DFT results

According to HSE06, K2TlGaSe6 [Cm] has a calculated band-gap energy of 0.74 eV.
According to r2SCAN, Ir3PtGe4 [P4/mmm] has a calculated band-gap energy of 0.00 eV.
According to HSE06, BeAg2SnS4 [I-42m] has a calculated band-gap energy of 1.51 eV.
At the PBEsol level, CrFe2ScN [P4/mmm] (with the lattice vectors of MoFe2ScN) shows a calculated band-gap energy of 0.00 eV.
According to HSE06, Rb2GeF2Cl4 [I4/mmm] (on the lattice of Cs2GeF2Cl4) has a calculated band-gap energy of 4.53 eV.
At the PBE0 level, marcasite-type ruthenium diarsenide (uniaxial strain ε = +3% along [001]) (remark: doubtful: the k-points may have missed a band edge, or a crossing of bands) shows a calculated band-gap energy of 1.73 eV. Experimentally, unstrained RuAs2 (Pnnm) has a band gap of 0.8 eV.
At the LC-ωPBE level, SnTe [P63/mmc] (remark: doubtful) shows a calculated band-gap energy of 4.25 eV. As measured, SnTe (Fm-3m) has a band gap of 0.2 eV.
According to revM06, Al3N2P [Imm2] (under biaxial strain of +1.6% in the (001) plane, other dimensions fixed) has a calculated band-gap energy of 2.18 eV.
At the PBEsol level, ZnAgAsO4 [Cmcm] shows a calculated band-gap energy of 0.44 eV.
At the r2SCAN+SOC level, ScAuAg [I4mm] (-2% uniaxial strain along [110]) shows a calculated band-gap energy of 0.00 eV.
According to HSE06, SrMg2N2 [P-3m1] (uniaxial strain ε = +0.75% along [1-100]) has a calculated band-gap energy of 2.85 eV.
According to r2SCAN0, calcium dioxide (CaO2) [Cmcm] has a calculated band-gap energy of 5.60 eV.
According to HSE06, NbAs2 [C2/m] has a calculated band-gap energy of 0.00 eV. Experimentally, it has a band gap of 0 eV (a metal, no gap).
According to HISS+SOC, NbRu3B [Pm-3m] has a calculated band-gap energy of 0.00 eV.
At the evGW0@r2SCAN level, BaNbSbO6 [Cm] shows a calculated band-gap energy of 5.43 eV.
According to HSE06, InAl7N5AsP2 [Pm] (uniaxial strain ε = -1% along [010]) has a calculated band-gap energy of 0.27 eV.